Computed values

## Zn3SeTe2 (C2221)
AM05 results
calculated bandgap energy: 1.2 eV

## TiPt3SSe7 (Pm), at 3 GPa
PBE+D3(BJ) results
mean atomic volume: 19 Å³/atom

## bunsenite (NiO), at a pressure of 20 GPa
PBE results
remark: doubtful
lattice parameter a: 4.051 Å
density: 7.462 g cm⁻³
avg. NN distance rNN: 2.026 Å
shortest bond length from O to its first coordination sphere: 2.026 Å
maximum distance from O to its first-shell neighbors: 2.026 Å
volumetric change: -7.695 %
experimental value: NiO (fcc, Fm-3m) at ambient pressure: density = 6.72 g/cm³; NiO (rock-salt, Fm-3m) at ambient pressure: a = 4.17 Å (paramagnetic phase, approximate)

## ordered Zr0.25Ti0.75N (Pm-3m)
PBEsol results
DOS near EF (about ±0.2 eV): 0.414 states/eV per atom

## ScAlGa2N4 (Pm)
PET-OMat-S (machine-learned potential) results
mean atomic volume: 12 Å³/atom

## ordered Ge0.5Si0.5O2 (I-4), (110) in-plane biaxial strain of -0.75%
LDA results
calculated smallest direct gap: 4.418 eV

## GeWO5 (Pmma)
PBE results
maximum distance from Ge to its first-shell neighbors: 2.009 Å

## high quartz (SiO2), +1.5% strain along [1-100], no Poisson relaxation
non-SCC DFTB (tight binding) results
ΔE vs. the undeformed cell: 1.898 meV per atom
σ (uniaxial, tension positive): 3.117 GPa

## scheelite-type HfGeO4, uniaxial strain ε = +1.5% along [110]
r2SCAN results
mean atomic volume: 10 Å³/atom
experimental value: unstrained HfGeO4 (I41/a): volume = 10.34 Å³/atom (diffraction)

## In3Ga2AlN6 (P3m1)
PW91 results
calculated bandgap energy: 0.2 eV

## CdZnAsF (P-6m2), at a pressure of 6 GPa
PBEsol results
density: 5.844 g cm⁻³
avg. NN distance rNN: 2.357 Å
⟨d⟩ from the Cd site to its 5 NNs: 2.449 Å

## Heusler Co2MnGa
PBEsol results
bulk modulus: 219 GPa